DFT results

| formula | symmetry | system | functional | result | experimental value |
|---|---|---|---|---|---|
| AsNa₂SbZn₂ | P4mm, #99 | substitutional lithium on the zinc site (LiZn), dopant: Li, 12.5% | PBEsol | lattice constant a 4.223 angstrom; cell parameter along the c axis 7.308 angstrom; doped-site bond distance d_avg, averaged over the 4 nearest neighbours 2.668 angstrom; relative change in mean atomic volume -0.400 % | - |
| AlGaNi₄Re₂ | C2/m, #12 | - | PBEsol | lattice constant a 7.958 angstrom; unit cell dimension b 3.760 angstrom; cell parameter along the c axis 7.381 angstrom | - |
| H₂InNaO₂ | C2, #5 | - | PBE | lattice constant a 7.095 angstrom; unit cell dimension b 7.084 angstrom; cell parameter along the c axis 3.033 angstrom; crystallographic density D_x 3.747 g cm⁻³; average nearest-neighbor distance 1.478 angstrom; mean interatomic distance between indium and its 14 nearest neighbouring atoms 2.834 angstrom | - |
| graphite (C) | P6₃/mmc, #194 | - | rev-vdW-DF2 | lattice constant a 2.468 angstrom; cell parameter along the c axis 6.596 angstrom; crystallographic density D_x 2.292 g cm⁻³; average nearest-neighbor distance 1.425 angstrom; average layer-to-layer distance 3.298 angstrom | a = 2.456, c = 6.706 Å (graphite), density = 2.27 g/cm³ (hexagonal, 293 K) |
| Al₂BrClSe₂ | Pmm2, #25 | substitutional oxygen on the bromine site (OBr), biaxially strained by -1.2% in the ordered crystal's own (001) plane, 1 out of 4 | PBE+D3(BJ) | lattice constant a 3.487 angstrom; unit cell dimension b 5.110 angstrom; cell parameter along the c axis 7.474 angstrom; doped-site bond distance d_avg, averaged over the 2 nearest neighbours 1.749 angstrom; relative change in mean atomic volume -0.327 % | - |
| CaCuP | P6₃/mmc, #194 | substitutional silicon on the phosphorus site (SiP), substitution level 1/8 | r2SCAN | lattice constant a 4.009 angstrom; cell parameter along the c axis 8.014 angstrom; doped-site bond distance d_avg, averaged over the 3 nearest neighbours 2.322 angstrom; relative change in mean atomic volume 1.173 % | - |
| pyrite P₂Pt | - | - | PBEsol | lattice constant a 5.702 angstrom; crystallographic density D_x 9.211 g cm⁻³; average nearest-neighbor distance 2.258 angstrom; shortest interatomic distance 2.191 angstrom | a = 5.69 Å (C2 (pyrite type), diffraction), density = 9.01 g/cm³ |
| As₂F₁₂KRb | P1̄, #2 | substitutional germanium on the arsenic site (GeAs), substitution level 1/4 | PBEsol | lattice constant a 5.009 angstrom; unit cell dimension b 5.010 angstrom; cell parameter along the c axis 10.05 angstrom; doped-site bond distance d_avg, averaged over the 6 nearest neighbours 1.808 angstrom; relative change in mean atomic volume 0.665 % | - |
| MgO₂Zn | Pmmn, #59 | - | PBE | lattice constant a 3.039 angstrom; unit cell dimension b 4.291 angstrom; cell parameter along the c axis 12.15 angstrom; crystallographic density D_x 5.103 g cm⁻³; average nearest-neighbor distance 2.132 angstrom; shortest interatomic distance 2.118 angstrom | - |
| Ge₁₁Sn₅ | Pmm2, #25 | substitutional arsenic on the germanium site (AsGe) (site 3 of 7), dopant: As, 4.55% | PBEsol | lattice constant a 4.221 angstrom; unit cell dimension b 16.90 angstrom; cell parameter along the c axis 5.967 angstrom; doped-site bond distance d_avg, averaged over the 4 nearest neighbours 2.603 angstrom; relative change in mean atomic volume 0.816 % | - |
| tetragonal BaF₄Sn | - | - | PBE+D3(BJ) | lattice constant a 4.395 angstrom; crystallographic density D_x 5.250 g cm⁻³; average nearest-neighbor distance 2.343 angstrom | a = 4.352 Å (298 K, neutron powder diffraction), density = 5.15 g/cm³ (tetragonal, X-ray density) |
| GeO₄Si | C222₁, #20 | - | PBEsol | lattice constant a 7.042 angstrom; unit cell dimension b 7.046 angstrom; cell parameter along the c axis 6.997 angstrom | - |
| Ba₂CuHgO₄ | P4/mmm, #123 | substitutional silver on the mercury site (AgHg), substitution level 1/4 | LDA | lattice constant a 3.766 angstrom; cell parameter along the c axis 9.355 angstrom; doped-site bond distance d_avg, averaged over the 2 nearest neighbours 1.992 angstrom; relative change in mean atomic volume -2.546 % | - |
| MgO | - | (001) film, about 8 Å thick | r2SCAN | lattice constant a 2.966 angstrom; average nearest-neighbor distance 2.089 angstrom; z_max − z_min of the atomic positions 6.340 angstrom | - |
| Be2YNbSiGe | P3m1 | Sb substituting for Si, 25% Sb | PBE | lattice constant a 3.822 angstrom; cell parameter along the c axis 7.479 angstrom; doped-site bond distance d_avg, averaged over the 3 nearest neighbours 2.335 angstrom; relative change in mean atomic volume 2.947 % | - |
| BiPd | P6₃/mmc, #194 | substitutional cadmium on the bismuth site (CdBi), substitution level 1/16 | PBE | lattice constant a 4.309 angstrom; cell parameter along the c axis 5.740 angstrom; doped-site bond distance d_avg, averaged over the 6 nearest neighbours 2.855 angstrom; relative change in mean atomic volume -0.768 % | - |
| S₂Se₂TiV | P3m1, #156 | substitutional chlorine on the sulfur site (Cl_S) (next to 3 Ti), dopant: Cl, 25% | PBE+D3(BJ) | lattice constant a 3.291 angstrom; cell parameter along the c axis 12.16 angstrom; doped-site bond distance d_avg, averaged over the 3 nearest neighbours 2.498 angstrom; relative change in mean atomic volume 0.950 % | - |
| AlMg₁₁Sb₁₂Sr₆ | P31m, #157 | - | PBEsol | lattice constant a 8.156 angstrom; cell parameter along the c axis 15.38 angstrom | - |
| LaAu3SiAl | P2/m | - | PBE | lattice constant a 5.401 angstrom; unit cell dimension b 4.465 angstrom; cell parameter along the c axis 5.625 angstrom; crystallographic density D_x 10.83 g cm⁻³; average nearest-neighbor distance 2.791 angstrom; mean interatomic distance between silicon and its 8 nearest neighbouring atoms 2.746 angstrom | - |
| Mo₂ReS₈W | Pmm2, #25 | - | r2SCAN+D3(BJ) | lattice constant a 3.164 angstrom; unit cell dimension b 12.31 angstrom; cell parameter along the c axis 5.500 angstrom | - |
| Ag | Im-3m | - | PBEsol | lattice constant a 3.223 angstrom; crystallographic density D_x 10.70 g cm⁻³; average nearest-neighbor distance 2.792 angstrom; mean interatomic distance between silver and its 8 nearest neighbouring atoms 2.792 angstrom | Ag (Fm-3m): density = 10.49 g/cm³ (at STP) |
| SV | Pnma, #62 | - | PBE | lattice constant a 5.851 angstrom; unit cell dimension b 3.216 angstrom; cell parameter along the c axis 5.804 angstrom; crystallographic density D_x 5.049 g cm⁻³; average nearest-neighbor distance 2.335 angstrom; shortest interatomic distance 2.335 angstrom | a = 5.854, b = 3.31, c = 5.825 Å (diffraction, on the paper's own axes); SV (phase not stated): density = 4.89 g/cm³ (specific gravity) |
| InMg₄Sb | R3̄m, #166 | substitutional gallium on the antimony site (GaSb), substitution level 1/4 | PBEsol | lattice constant a 4.736 angstrom; cell parameter along the c axis 23.41 angstrom; doped-site bond distance d_avg, averaged over the 8 nearest neighbours 2.799 angstrom; relative change in mean atomic volume -2.399 % | - |
| NbTa₅ | P2/m, #10 | - | r2SCAN | lattice constant a 2.859 angstrom; unit cell dimension b 4.675 angstrom; cell parameter along the c axis 8.119 angstrom; crystallographic density D_x 15.27 g cm⁻³; average nearest-neighbor distance 2.849 angstrom; mean interatomic distance between niobium and its 8 nearest neighbouring atoms 2.853 angstrom | - |
| AsPRu₄ | P4mm, #99 | substitutional tin on the arsenic site (SnAs), substitution level 1/4 | r2SCAN | lattice constant a 3.817 angstrom; cell parameter along the c axis 5.950 angstrom; doped-site bond distance d_avg, averaged over the 9 nearest neighbours 2.707 angstrom; relative change in mean atomic volume 1.851 % | - |
| CrKS₂ | R3̄m, #166 | substitutional strontium on the potassium site (SrK), dopant: Sr, 25% | r2SCAN | lattice constant a 3.733 angstrom; cell parameter along the c axis 20.48 angstrom; doped-site bond distance d_avg, averaged over the 6 nearest neighbours 2.992 angstrom; relative change in mean atomic volume 0.877 % | - |
| Cd₃HgSe₆Zn₂ | P3m1, #156 | - | PBE | lattice constant a 4.272 angstrom; cell parameter along the c axis 21.16 angstrom | - |
| InYAl2N4 | P-42m | - | PBE | lattice constant a 4.718 angstrom; cell parameter along the c axis 4.900 angstrom | - |
| ThGa2 | I41/amd | Ge substituting for Ga, under +1.6% of biaxial strain in the (001) plane, 1 in 20 | PBEsol | lattice constant a 4.278 angstrom; cell parameter along the c axis 14.43 angstrom; doped-site bond distance d_avg, averaged over the 3 nearest neighbours 2.471 angstrom; relative change in mean atomic volume -0.022 % | - |
| AsGa₂P | Cm, #8 | - | r2SCAN | lattice constant a 13.03 angstrom; unit cell dimension b 3.929 angstrom; cell parameter along the c axis 11.11 angstrom; lattice angle β of the conventional cell 115.2 ° | - |
| dolomite-type BaB2TiO6 | R-3 | Sb substituting for Ti, 1 in 4 | PBEsol | lattice constant a 5.053 angstrom; cell parameter along the c axis 16.78 angstrom; doped-site bond distance d_avg, averaged over the 6 nearest neighbours 2.094 angstrom; relative change in mean atomic volume 3.226 % | - |
| In3Ga3P5As | P1 | - | PBE | lattice constant a 4.068 angstrom; unit cell dimension b 7.062 angstrom; cell parameter along the c axis 10.80 angstrom; crystallographic density D_x 4.522 g cm⁻³; average nearest-neighbor distance 2.445 angstrom; mean interatomic distance between gallium and its 4 nearest neighbouring atoms 2.424 angstrom | - |